the gallium aluminum nitride GaAlN<sub>2</sub> (P3m1, #156) (-2.4% biaxial strain in the (0001) plane) was studied in GW (G0W0 from LDA), where its computed band gap equals 4.3 eV.
Within PBE+D3(BJ), W<sub>2</sub>S<sub>3</sub>Se (P3m1, #156) is found to have a computed band gap of 0.8 eV.
Experimentally, unstrained SiC (2H, P63mc) has a band gap of 3.3 eV (indirect). 2H-SiC (P63mc) (+1% biaxial strain in the (0001) plane) was studied in HSE06@PBE, where its computed band gap equals 3.3 eV.
cubic CsPbBr3 (Pm-3m) (-0.8% uniaxial strain along [111]) was studied in PBE0, where its computed band gap equals 3.0 eV.
RbLiAu2 (P4/mmm) (at 2 GPa) was studied in DFT-PBEsol, where its computed band gap equals 0.0 eV.
In the lab, MgGeO3 (Pbca) shows an optical gap of 5.68 eV (polycrystal, 295 K, diffuse reflectance). post-perovskite magnesium metagermanate (Cmcm, #63) was studied in HSE06@PBE, where its computed band gap equals 4.5 eV.
Within DFT-PBEsol, CaCdSi<sub>2</sub>O<sub>6</sub> (C2/c, #15) is found to have a computed band gap of 3.5 eV.
AuNi3 (Pm-3m) was studied in DFT-PBEsol, where its computed band gap equals 0.0 eV.
SnSiO<sub>4</sub> (I4<sub>1</sub>md, #109) was studied in HSE06@PBE, where its computed band gap equals 4.6 eV.
Within DFT-PBEsol, Ge3Si5 (Pmm2) is found to have a computed band gap of 0.4 eV.
the barium aluminum arsenide Ba<sub>3</sub>AlAs<sub>3</sub> (Cmce, #64) was studied in HSE06@PBE, where its computed band gap equals 1.3 eV.
the lead aluminum niobium oxide Pb<sub>2</sub>AlNbO<sub>6</sub> (P4/mmm, #123) (+2% biaxial strain in the (001) plane) was studied in HSE06@PBE, where its computed band gap equals 2.4 eV.
Al4SbAs3 (Amm2) was studied in DFT-r2SCAN, where its computed band gap equals 1.1 eV.
Within DFT-PBE, In3Ga2ScN6 (P3m1) is found to have a computed band gap of 0.4 eV.
Within DFT-PBEsol, Sn<sub>3</sub>PbSeS<sub>3</sub> (P4/mmm, #123) is found to have a computed band gap of 0.0 eV.
Within PBE+D3(BJ), Sb<sub>2</sub>AlAs<sub>3</sub> (P3m1, #156) (remark: doubtful: it relaxed to a cell whose proportions differ from the given one's by over 8%) is found to have a computed band gap of 0.0 eV.
Cd3SeTe2 (P3m1) (+1% uniaxial strain along [1-100]) was studied in DFT-PBEsol (remark: doubtful: the gap is so narrow that the bands may be crossed or inverted), where its computed band gap equals 0.1 eV.
Within revPBE, HZO (P-4m2, #115) (+3.6% uniaxial strain along [001], other dimensions held) is found to have a computed band gap of 4.3 eV.
Experiment gives InP (F-43m) a band gap of 1.29 eV (298 K). Within HSE06@PBE, zincblende indium phosphide is found to have a computed band gap of 1.3 eV.
the tantalum niobium carbide TaNb<sub>2</sub>C<sub>3</sub> (R32, #155) (-1.5% uniaxial strain along [0001]) was studied in SCAN, where its computed band gap equals 0.0 eV.
Within DFT-r2SCAN, TiMoN2 (P4/mmm) is found to have a computed band gap of 0.0 eV.
In the lab, unstrained GaAs (phase not stated) shows a band gap of 1.4 eV (direct, absorption edge). Within HSE06@PBE, wurtzite gallium arsenide (P6<sub>3</sub>mc, #186) (-0.75% uniaxial strain along [0001]) is found to have a computed band gap of 1.2 eV.
Within HSE06@PBE, potassium bifluoride (I4/mcm, #140) (-1.2% biaxial strain in the (110) plane) is found to have a computed band gap of 9.9 eV.
Within revPBE, Pb3ZrHfSnO9 (Pm, no. 6) (+1% strain along the [100] axis, no transverse cell relaxation) is found to have a computed band gap of 2.8 eV.
Within PW91, ScAlN2 (R-3m) is found to have a computed band gap of 0.6 eV.
A 2D form of ScGeSbTe<sub>4</sub> was studied in DFT (LDA), where its computed band gap equals 0.3 eV.
Within r2SCAN+D3(BJ)+SOC, Li<sub>2</sub>TaNbN<sub>2</sub>Cl<sub>2</sub> (P-6m2, #187) is found to have a computed band gap of 0.0 eV.
Within rev-vdW-DF2, WMoTe4 (C2/m) (+1.6% uniaxial strain along [001], other dimensions held) is found to have a computed band gap of 0.7 eV.
Within optB88-vdW, the hafnium titanium tantalum nitride HfTiTa<sub>2</sub>N<sub>4</sub> (P2/m, #10) is found to have a computed band gap of 0.0 eV.
Within DFT-PBEsol, TiGeO<sub>4</sub> (Cmmm, #65) (at 2.5 GPa) is found to have a computed band gap of 1.2 eV.
the Hf-In compound HfIn (Pnma, #62) was studied in rev-vdW-DF2, where its computed band gap equals 0.0 eV.
In experiments on MgF2 (P42/mnm) at ambient pressure, the band gap is 12.0 eV. Within DFT-r2SCAN, fluorite-type magnesium fluoride (at 16 GPa) is found to have a computed band gap of 8.1 eV.